1. NiZnAl4 [I41/amd], (110) surface, 6.1 Å film: PBEsol surface energy 1.42 J/m²
2. Ge11SiC4 [Pm], N substituting for C (site 1 of 4), 1 in 8: PBEsol (remark: doubtful) ΔE_sub -0.34 eV
3. Ag₂GeTe₃ [Imm2], (100) surface, 8.9 Å film: MS0 (remark: doubtful: it includes the strain energy of another functional's geometry) surface energy 0.24 J/m²
4. TiNiGeSi [Pmn21]: PBEsol density of states N(E) averaged over approximately E_F ± 0.2 eV 0.324 states/eV per atom
5. Sc4Al3N7 [Cm], O substituting for N (site 4 of 7), 1 in 21: HSE06 (remark: doubtful) ΔE_sub -2.42 eV
6. Cu₃NbO₈Ta [P1]: SevenNet-0 (machine-learned potential) (remark: not the ground state) average volume per atom 12.2 Å³ per atom
7. AsCsNaRb [P6₃mc]: LDA (remark: doubtful: it includes the strain energy of another functional's geometry) mixing enthalpy with respect to P63/mmc Rb₂NaAs and P63/mmc Cs₂NaAs 1.094 meV per atom
8. Al₂Ti [I4₁/amd], Ni-on-Al substitution (next to 8 Al and 4 Ti), 1 in 16: HSE06 ΔE_sub -0.07 eV
9. C₃Hf₂Mo₂Si [P3m1], Fe-on-Mo substitution (site 3 of 4), 25% Fe: r2SCAN lattice parameter a 3.196 angstrom, length of lattice vector c 22.12 angstrom, avg. dopant–NN distance (3 neighbors) 1.907 angstrom, relative change in volume per atom -3.305 %
10. CoNiSi₄ [Pmmn], Pd-on-Co substitution, 1 in 4: r2SCAN (remark: doubtful) ΔE_sub 1.03 eV
11. Al₄Fe₅Si [P4/mmm], neutral Si vacancy, 40-atom cell: PBEsol+DMFT largest lasting magnetic moment of any d shell in the paramagnetic regime 0.595 μB, largest equal-time local magnetic moment of any d shell 1.745 μB
12. Co₃Rh [P6₃/mmc], (0001) surface, 8.1 Å film: r2SCAN work function φ 4.92 eV
13. Cu₃Mg₂Zn [P6₃/mmc], neutral Zn-on-Mg antisite, 36-atom cell: r2SCAN mean outward relaxation of the nearest neighbours around the defect -0.023 angstrom, largest displacement of a host atom 0.087 angstrom
14. Al₃As₃In₂Sb₂ [Imm2], P-on-Sb substitution (next to 4 Al), 1 in 10: HSE06 calculated largest energy gap near the Fermi level 1.067 eV, calculated E_gap (HOMO-LUMO) 1.067 eV
15. delta-Al₃Ni₂ [P-3m1], Pt-on-Ni substitution, 1 in 12: r2SCAN density of states N(E) averaged over approximately E_F ± 0.4 eV 0.266 states/eV per atom
16. Ti3Ir [Immm], neutral Ti vacancy (site 1 of 2), 36-atom cell, Ti-rich: r2SCAN E_form 3.48 eV
17. AlBGaInP₄ [Pm]: r2SCAN incompressibility 88 GPa
18. Hf₃N₆Sc₂Y [C2/m], neutral Hf-on-Sc antisite, 36-atom cell: r2SCAN (remark: doubtful) density of states N(E) averaged over approximately E_F ± 0.4 eV 0.209 states/eV per atom
19. AlSc₅Zn₄ [P4/mmm], (110) surface, 9.3 Å film: PET-OMat-S (machine-learned potential) surface energy 1.21 J/m²
20. Ti5Co6Ni [Immm]: PBEsol incompressibility 206 GPa
21. NbSe₇TeW₃ [P3m1]: r2SCAN+D3(BJ) lattice parameter a 3.365 angstrom, length of lattice vector c 26.19 angstrom
22. CaCu₂GeS₄ [I-42m], Cl-on-S substitution, 1 in 16: r2SCAN+D3(BJ)-ATM (remark: doubtful: it includes the strain energy of another functional's geometry) ΔE_sub 0.57 eV
23. Ga₂RuSc₆ [P-62m]: HSE12 density of states N(E) averaged over approximately E_F ± 0.2 eV 0.389 states/eV per atom
24. AsCuIn₂S₂ [I-4m2], (100) surface, 10.2 Å film: HSE06 E_vac − E_CBM 4.47 eV
25. GeO₆WZn [P-31c]: r2SCAN formation energy per atom -1.89 eV per atom
26. AuInSn [F-43m]: r2SCAN calculated band gap 0.00 eV
27. stannite Cu₂SiTe₄Zn [I-42m], Ni-on-Zn substitution, 1 in 4: AK13 (remark: doubtful: the moment doesn't fit the electron count, so bands are partly filled on this k-mesh) net spin magnetic moment per cell 1.333 μB, largest single-site spin moment (m_max) 0.862 μB
28. MoS₄Te₄W₃, Se-on-S substitution (site 2 of 2) in a sheet, 1 in 12: r2SCAN+D3(BJ) IP 5.22 eV
29. L12-ordered CoPt₃: PBEsol+SOC density of states N(E) averaged over approximately E_F ± 0.4 eV 1.331 states/eV per atom, largest single-site spin moment (m_max) 1.829 μB, magnitude of the largest atomic orbital magnetic moment 0.051 μB; vs experimental value: ordered moment = 1.64 μB (for Co, polarized neutron diffraction)
30. GeLaPd₂ [Pnma], Cu-on-Pd substitution, 1 in 16: r2SCAN+SOC (remark: doubtful: it includes the strain energy of another functional's geometry) ΔE_sub 1.06 eV
31. Cd₂KNaSb₂ [P-3m1], Cs-on-K substitution, 1 in 4: HSE06 ΔE_sub -0.03 eV
32. BaRu₂Sb₂ [Fmmm]: PBEsol+DMFT largest lasting magnetic moment of any d shell in the paramagnetic regime 0.041 μB, largest equal-time local magnetic moment of any d shell 1.446 μB, mass enhancement m*/m 1.121